When ordered Mg0.25Zn0.75GeAs2 in P1, no. 1 is calculated with HSE06, the density is 4.947 g/cm³, the mean distance to the nearest neighbour is 2.446 Å, the lattice constant a is 6.628 Å, the lattice constant b is 6.940 Å, the lattice constant c is 8.104 Å and the mean distance from Zn to its 4 nearest neighbours is 2.485 Å.
When rocksalt PbTe in Fm-3m, no. 225 (+3.6% uniaxial strain parallel to [111]) is calculated with GFN1-xTB (tight binding), the lowest optical phonon at the zone centre (negative if imaginary) is -54.76 cm⁻¹.
When Zn3V2Nb in C2/m, no. 12 is calculated with PET-OMAD-S (machine-learned potential), the lowest optical phonon at the zone centre (negative if imaginary) is 145.3 cm⁻¹.
When GaAl4AsSb4 in R3m (+1.5% biaxial strain in the (0001) plane) is calculated with PET-MAD-S 1.6 (machine-learned potential), the lowest optical phonon at the zone centre (negative if imaginary) is 36.26 cm⁻¹.
We ran PET-OMAD-S (machine-learned potential) on Zn2Pt4Mg2B in I4/mmm, no. 139 and found that its formation energy is -0.58 eV per atom.
When InB3N3As in R3m, no. 160 is calculated with PBEsol, the volume is 10.0 Å³ per atom.
We ran optPBE-vdW on Al2Au3Ta in P4/mmm, no. 123 and found that its density of states within about 0.2 eV of the Fermi level is 0.346 states/eV per atom.
We ran HSE06 on CuSrBr4 in I4/mcm, no. 140 and found that its largest spin moment on one atom is 0.559 μB.
We ran rVV10 on MoMgO4 in C2/c, no. 15 and found that its shear modulus (Hill average) is 40.66 GPa, its Young's modulus (Hill average) is 99.22 GPa, its energy relative to the Cmcm structure is 41.48 meV/atom and its Poisson's ratio (Hill average) is 0.220.
When AgTiF6 in P-1, no. 2 (+1.5% biaxial strain in (001), no Poisson relaxation) is calculated with PBEsol (remark: without LO-TO splitting), the highest zone-center phonon frequency is 618 cm⁻¹.
We ran SevenNet-0 (machine-learned potential) on Pt6TiMg in P4/mmm, no. 123 and found that its formation energy is -0.75 eV per atom.
We ran PBEsol on BiLi2KS4 in I-42m, no. 121 (remark: without LO-TO splitting) and found that its highest zone-center phonon frequency is 333 cm⁻¹.
When TlCdFBr2 in P21/m (+1% biaxial strain in the (001) plane) is calculated with HSE06, the calculated smallest direct gap is 4.243 eV.
We ran r2SCAN on ordered Zn0.25Hg0.75Se in I-42m, no. 121 and found that its volume is 27.6 Å³ per atom.
When Ca2SiSe4 in Ama2 is calculated with r²SCANh, the calculated band gap is 3.36 eV.
When RhCoNb10 in C2/m, no. 12 (-3% (100) biaxial strain) is calculated with HSE06, the volume is 16.4 Å³ per atom.
When HfTeH2 in R3m, no. 160 is calculated with HSE06, the mean electron effective mass is 0.27 electron masses.
We ran PBEsol on V2Hf2CN3 in Cmmm, no. 65 and found that its bulk modulus is 273 GPa.
When SnLa3O in Imm2, no. 44 is calculated with LDA, the density of states within about 0.2 eV of the Fermi level is 0.772 states/eV per atom.
When ZnAg3La2 in Cm, no. 8 is calculated with r2SCAN, the electron-phonon coupling constant λ is 0.617 and the electrons' mean free path at 300 K is 3.345 nm.
We ran PBEsol on V2TaIr in P42/mmc and found that its resistivity at 300 K is 34.4 μΩ cm.
We ran PBEsol+DMFT on Bi2RuAlO6 in R-3 and found that its largest lasting moment of a d shell in the paramagnet is 0.910 μB and its largest instantaneous moment of a d shell is 1.364 μB.
We ran r2SCAN on ordered ZnS0.4Se0.4Te0.2 in Imm2, no. 44 (remark: without LO-TO splitting) and found that its highest zone-center phonon frequency is 308 cm⁻¹.
We ran LDA on Sn3YAs4 in Pm-3m, no. 221 and found that its volume is 23.1 Å³ per atom.
We ran PET-OMat-S (machine-learned potential) on NiNb4 in Fmmm, no. 69 and found that its formation energy is -0.05 eV per atom.
When ordered Mg0.5Zn0.5O in P4/mmm, no. 123 is calculated with revTPSS, the calculated band gap is 1.61 eV. When Mg0.5Zn0.5O (alloy) is measured, the band gap is 4.5 eV (film).
We ran r²SCAN+D3(BJ) on TiTeHI in R3m, no. 160 and found that its mean electron effective mass is 0.88 electron masses.
We ran PBEsol on CdTe in Cmc21, no. 36 and found that its bulk modulus is 41 GPa. Measurements on CdTe (F-43m) find a bulk modulus of 42.4 GPa.
We ran HSE06 on W2V3 in R-3m, no. 166 and found that its lowest optical phonon at the zone centre (negative if imaginary) is 153.3 cm⁻¹.
When Au7Pd in Fm-3m, no. 225 is calculated with PET-OMAD-S (machine-learned potential), the formation energy is -0.04 eV per atom.
When ordered Y3Sn0.5Si0.5C in Fm-3m, no. 225 is calculated with HSE06, the Poisson's ratio (Hill average) is 0.186, the longitudinal speed of sound in a polycrystal is 5.955 km/s, the transverse speed of sound in a polycrystal is 3.700 km/s and the elastic Debye temperature is 429.5 K.
When Ni2Si in Pmmn (on the lattice of Ni2Ge) is calculated with PBEsol, the resistivity at 300 K is 15.8 μΩ cm. When unstrained Ni2Si (orthorhombic, Pnma) is measured, the resistivity is 25 μΩ cm (approximate).